Simulation summary

According to PBE+D3, wurtzite AlP (No. 186) has a volume of 20.6 Å³/atom.
According to r2SCAN, HgCd2SeTe2 (No. 156) has a volume of 33.3 Å³/atom.
According to PBE, In4Sb3As (P-43m) has a volume of 35.1 Å³/atom.
According to MACE-MPA-0 (machine-learned potential), GeSiO4 (Cmmm) has a volume of 8.9 Å³/atom.
According to LDA, BiSbS3 (R3m) has a volume of 23.9 Å³/atom.
According to WC, the lithium bismuth oxide LiBiO3 (No. 167) has a volume of 12.1 Å³/atom.
At the PBEsol level, Li2CuAuO2 (Fmmm) shows a volume of 12.1 Å³/atom.
According to PET-OMAD-S (machine-learned potential), intermetallic TiW2 (No. 65) has a volume of 15.6 Å³/atom.
At the PBEsol level, Ti3CN2 (No. 164) shows a volume of 9.5 Å³/atom.
At the PBEsol level, Ta6C2N (P312) shows a volume of 13.4 Å³/atom.
At the LDA level, ordered Sn0.5Ge0.5Te0.5Se0.5 (No. 6) shows a volume of 26.4 Å³/atom.
At the PBE+D3(BJ) level, HfSSe (No. 10) shows a volume of 22.9 Å³/atom.
According to PBEsol, Zr3N2 (R-3c) has a volume of 14.1 Å³/atom.
According to PBE, the vanadium niobium carbide VNbC2 (No. 166) has a volume of 10.2 Å³/atom.
At the PBE level, NbSbO5 (No. 9) shows a volume of 12.2 Å³/atom.
According to r2SCAN, IrNiGeSi (No. 25) has a volume of 13.2 Å³/atom.
At the PET-OMat-S (machine-learned potential) level, TiCrO4 (Cmmm) shows a volume of 10.4 Å³/atom.
At the SevenNet-l3i5 (machine-learned potential) level, the magnesium cadmium oxide MgCd2O3 (No. 8) shows a volume of 15.3 Å³/atom.
Experimentally, AlZr3 (Pm-3m) has a volume of 21.18 Å³/atom (diffraction). At the PBEsol level, D019 AlZr3 shows a volume of 20.4 Å³/atom.
According to PBEsol, the indium gallium nitride InGa5N6 (No. 157) has a volume of 12.0 Å³/atom.
When InN (P63mc) is measured, the volume is 15.39 Å³/atom (diffraction). At the PET-OMAD-S (machine-learned potential) level, rock-salt InN (No. 225) shows a volume of 12.6 Å³/atom.
According to rev-vdW-DF2, spinel Y2MgS4 (Fd-3m) has a volume of 24.4 Å³/atom.
In experiments on La2O3 (Ia-3), the volume is 18.62 Å³/atom (diffraction). According to SevenNet-0 (machine-learned potential), hexagonal La2O3 has a volume of 16.6 Å³/atom.
In the lab, PtGe2 (Pnnm) shows a volume of 17.39 Å³/atom (diffraction). At the PBEsol level, the platinum germanide PtGe2 (No. 58) shows a volume of 17.4 Å³/atom.
According to PBE, the nickel palladium germanide NiPdGe2 (No. 31) has a volume of 15.2 Å³/atom.
At the r2SCAN level, ordered KBr0.25Cl0.75 (No. 221) shows a volume of 32.5 Å³/atom.
At the PBEsol level, ordered Li2ZnSi0.5Ge0.5O4 (No. 6) shows a volume of 10.4 Å³/atom.
At the SevenNet-0 (machine-learned potential) level, the sodium cobalt fluoride Na3CoF6 (No. 225) shows a volume of 13.1 Å³/atom.
According to GFN1-xTB (tight binding), ordered PbTe0.75Se0.25 (No. 221) has a volume of 29.2 Å³/atom.
At the GFN1-xTB (tight binding) level, ordered Mg0.5Zn0.5Ga2O4 (No. 216) shows a volume of 11.3 Å³/atom.
According to MACE-MPA-0 (machine-learned potential), ordered LiCl0.75I0.25 (No. 166) has a volume of 19.7 Å³/atom.
At the rev-vdW-DF2 level, the hafnium tin sulfide HfSnS4 (No. 10) shows a volume of 22.6 Å³/atom.